First-principles data

triclinic CuCrTiO4 (space group P-1) by r2SCAN+U -> density 4.52 g/cm³, energy above competing phases 45 meV/atom
monoclinic InGaSe2 (space group Pm) by r2SCAN+rVV10 -> volume 27 Å³/atom
Cs2CoBr4 (space group Pnma) by r2SCAN+rVV10 -> formation energy -1.5 eV/atom
hexagonal VMoN2 (space group P63/mmc), spin-unpolarized by r²SCAN -> formation energy -0.9 eV/atom
rhombohedral Ca2NI (space group R-3m) by diffusion Monte Carlo on cohesion (with LDA's fixed nodes) -> cohesive energy by diffusion Monte Carlo 3.84 eV per atom
orthorhombic ZnGa2SiN4 (space group Cmc21) by r²SCAN -> volume 11 Å³/atom
hexagonal Sc2Fe3Ru (space group P63/mmc) by PBEsol (remark: the magnetic order is undecided) -> largest atomic moment 1.44 μB, magnetisation 0.00 T, size of the spin polarisation at Fermi level 0.00 %, lead of parallel spins over the best other order -1 meV per magnetic atom
trigonal Tl6Se2S (space group P-3) by HSE06+D3 -> bulk modulus in HSE06 24 GPa, shear modulus in HSE06 10 GPa, Young's modulus in HSE06 27 GPa, mean sound speed 1.19 km/s, shear modulus of the softest plane and direction 6.3 GPa
orthorhombic WFe2CoP2 (space group Pmn21) by revTPSS -> formation energy -0.5 eV/atom
Y2CrNiSi4 (space group Pmmn), (110) surface by r²SCAN -> surface energy 1.6 J/m2
monoclinic CoPd5Pb2Bi2Se4 (space group C2) by r²SCAN -> bulk modulus 58 GPa
orthorhombic-II ZrO2 by PBEsol -> volume 10 Å³/atom; vs experiment: ZrO2 (P21/c): volume 11.73 Å³/atom (298 K, diffraction)
ReB2 (space group P63/mmc) by r²SCAN -> density 12.65 g/cm³, energy above competing phases 41 meV/atom, cohesive energy 7.06 eV/atom, states at Fermi level 0.26 per eV per atom; vs experiment: ReB2 (hexagonal, P63/mmc): density 12.68 g/cm³ (theoretical density from lattice)
rhombohedral MgScGaHfO6 (space group R3), spin-unpolarized by r²SCAN -> volume 11 Å³/atom
monoclinic Al2V2BO8 (space group P21) by HSE06 -> computed least direct gap 1.67 eV, density 4.25 g/cm³, energy above competing phases 50 meV/atom
monoclinic Li2Zn6FeAlO8(CO3)2 (space group Pc) by r2SCAN+U -> computed least direct gap 1.96 eV
B1 CaTe by r²SCAN -> bulk modulus 40 GPa; vs experiment: bulk modulus 41.8 GPa (rocksalt)
hexagonal Mg19SiN10Te2 (space group P63/mmc) by r²SCAN -> formation energy -0.7 eV/atom
Ni3Ti5Cl24 (space group C2/m) by r2SCAN+U+rVV10 -> formation energy -1.5 eV/atom
monoclinic Nd2Cu3O6 (space group C2/m) by r2SCAN+U -> gain of a spin spiral over the lowest collinear order 2.0 meV per magnetic atom, twist of the spin spiral 225 ° per nm, period of the spin spiral 16 Å
orthorhombic Fe6NiRh4Ga (space group Pmmm) by r²SCAN -> volume 13 Å³/atom
Al2HfTe5 (space group C2/m) by r2SCAN+rVV10 -> volume 32 Å³/atom
monoclinic Hf2Fe2BeSiH2 (space group C2/m) by PBEsol -> shear modulus 73 GPa, Young's modulus 192 GPa
orthorhombic Ca2Ga(CN2)2N (space group Cmc21) by r²SCAN -> net magnetic moment 0.0 μB/atom
Sr2TiVN4 (space group P4/nmm), double counting: fixed, bands: r2scan, kelvin: 600 by r2SCAN+DMFT at 600 K with a fixed double counting, paramagnetic -> paramagnet's gap by DMFT 0.0 eV, paramagnet's largest lasting local moment along one axis by DMFT 0.88 μB
cubic TiFeCoSi (space group Fm-3m) by r²SCAN -> density 6.86 g/cm³, energy above competing phases 36 meV/atom, cohesive energy 5.26 eV/atom, states at Fermi level 0.24 per eV per atom
cubic ZrTiFe4 (space group F-43m) by r²SCAN -> density 7.11 g/cm³, energy above competing phases 0 meV/atom, cohesive energy 5.05 eV/atom, states at Fermi level 0.66 per eV per atom
BaBe2(BO3)F3 (space group P63) by r2SCAN+rVV10 -> bulk modulus 75 GPa
triclinic Mg4TaN4 (space group P-1) by r²SCAN -> formation energy -1.1 eV/atom
rhombohedral GeSbTe3(01-18) slab (space group R3m) by r2SCAN+rVV10 -> surface energy 0.3 J/m2
orthorhombic Sc2GeSe5 (space group Pmm2) by r2SCAN+rVV10 -> net magnetic moment 0.0 μB/atom
hexagonal TiCr2GaC2 (space group P63/mmc), spin-unpolarized by r²SCAN -> density 6.38 g/cm³, cohesive energy 5.29 eV/atom, states at Fermi level 0.673 per eV per atom